PBE gives cotunnite-type CaF2 a hole effective mass (harmonic mean over directions) of 2.345 m_e. Experiment gives unstrained ZnS (F-43m) a volume of 19.09 Å³/atom (diffraction). LDA predicts that zincblende ZnS (-2% [111] uniaxial strain) has a mean atomic volume of 18.4 Å³ per atom. AM05 predicts that TiVGe2Si2 (F222) has a density of states within about 0.2 eV of the Fermi energy of 0.346 states/eV per atom. MACE-MPA-0 (machine-learned potential) gives GaAlNP (Pmm2) a bulk modulus K of 101 GPa. PET-OMat-S (machine-learned potential) gives Co2Pt3PdSi3 (Amm2) (+0.75% [100] uniaxial strain) a mean atomic volume of 13.9 Å³ per atom. SevenNet-0 (machine-learned potential) predicts that Li2NiCuO4 (I-4m2) has a mean atomic volume of 8.8 Å³ per atom. PET-OMAD-S+D3(BJ) (machine-learned potential) predicts that GaAlN2 (Cm) (ordered Cm structure with 44% unlike-atom pairs) has a relative energy taking the Cm atomic ordering with 56% unlike-species pairs as zero of 1.658 meV atom⁻¹. In the lab, InAs (F-43m) shows a volume of 27.79 Å³/atom (diffraction). PBEsol gives InAs (P6_3/mmc) a mean atomic volume of 22.9 Å³ per atom. When unstrained Na2GeO3 (Cmc21) is measured, the volume is 13.83 Å³/atom (diffraction). PET-OMat-S (machine-learned potential) gives Na2GeO3 (Cmc2_1) ((001)-plane biaxial strain: +3%) a mean atomic volume of 14.9 Å³ per atom. Stillinger-Weber (force field) predicts that Zn4SSeTe2 (P3m1) has a mean atomic volume of 24.9 Å³ per atom. PBEsol gives CaZn2PAs (P3m1) a density ρ of 4.722 g/cm³, an average nearest-neighbor distance ⟨d_NN⟩ of 2.551 Å, a cell parameter a of 4.056 Å, a c-axis lattice parameter of 6.829 Å and an average distance from the Ca site to its 6 nearest neighbors of 2.936 Å. GLLB-SC predicts that TaNbSb2O10 (Pm) has a calculated E_g of 3.39 eV. PBE predicts that Na2H2SbCl (Pm) has a cell parameter a of 4.336 Å, a b-axis length of 4.031 Å, a c-axis lattice parameter of 8.022 Å, a density ρ of 2.435 g/cm³, an average nearest-neighbor distance ⟨d_NN⟩ of 2.249 Å and a β angle of the conventional unit cell of 93.81 °. PBE gives MoRe3 (I4/mmm) a heat of formation of 0.12 eV/atom. MS2 gives TiW2TaSi4 (Pmm2) a density of states within about 0.2 eV of the Fermi energy of 0.433 states/eV per atom. PBEsol predicts that NbWO4 (Cmmm) (-0.8% [010] uniaxial strain) has a cell parameter a of 6.979 Å, a b-axis length of 6.987 Å, a c-axis lattice parameter of 2.776 Å, a density ρ of 8.362 g/cm³, an average nearest-neighbor distance ⟨d_NN⟩ of 1.985 Å and a shortest Nb–neighbor distance in the first coordination shell of 2.012 Å. When MnPSe3 (rhombohedral van der Waals layered, R-3) at ambient pressure is measured, the band gap is 2.27 eV (optical absorption). HSE06 predicts that MnPSe3 (R-3) (external pressure of 2 GPa) has a calculated E_g of 2.01 eV. PET-OMat-S (machine-learned potential) gives Cu2ZnPbS4 (Pmn2_1) (remark: without LO-TO splitting) a highest optical phonon frequency at Γ of 301 cm-1. PBE+D3(BJ) predicts that MgZnO2 (Pmma) (+1% biaxial strain in the (100) plane) has a static dielectric constant of 10.6. PBEsol gives CsSbP2O8 (P-3) (-1.6% [0001] uniaxial strain) a strain averaged over the two transverse directions of 0.281 %. HSE06@PBE predicts that Hf3ZrO8 (P-42m) (-2% [001] uniaxial strain) has a calculated minimum direct band gap of 6.314 eV. PET-OMat-S (machine-learned potential) gives TiNbSi4 (F222) ((010)-plane biaxial strain: -2.4%) an energy relative to the unstrained structure of 22.92 meV atom⁻¹ and a direction-averaged in-plane stress σ_ip (positive for tension) of -10.95 GPa. WC predicts that SrCaPI (P4/mmm) has a lowest zone-centre optic mode frequency (negative when imaginary) of -34.01 cm-1. PBE predicts that Pt5InAs (P4/mmm) (remark: without LO-TO splitting) has a highest optical phonon frequency at Γ of 224 cm-1. PBEsol gives Y6ScInN8 (C2/m) (+3% [100] uniaxial strain) an electron effective mass m* of 0.26 m_e. When HgTe (F-43m) is measured, the volume is 33.50 Å³/atom (diffraction). LDA gives zincblende HgTe a mean atomic volume of 33.3 Å³ per atom. RPBE gives BiTlSe2 (R-3m) a mean atomic volume of 33.1 Å³ per atom. rVV10 predicts that GeSb2Se2Te2 (R3m) (remark: without LO-TO splitting) has a highest optical phonon frequency at Γ of 185 cm-1. rev-vdW-DF2 gives TaReS4 (P-6m2) (same cell size and shape as TaReSe4) a density of states within about 0.2 eV of the Fermi energy of 0.667 states/eV per atom. Experiment gives Cu3VS4 (P-43m) a volume of 19.59 Å³/atom (diffraction). PET-OMat-S (machine-learned potential) predicts that sulvanite (Cu3VS4) has a mean atomic volume of 19.8 Å³ per atom. PET-OMat-S+D3(BJ) (machine-learned potential) gives BaNb2Ta2O11 (R-3m) a lowest zone-centre optic mode frequency (negative when imaginary) of -48.60 cm-1. r2SCAN predicts that InGa5As3P3 (P3m1) (remark: doubtful: it includes the strain energy of another functional's geometry) has a heat of formation of -0.42 eV/atom.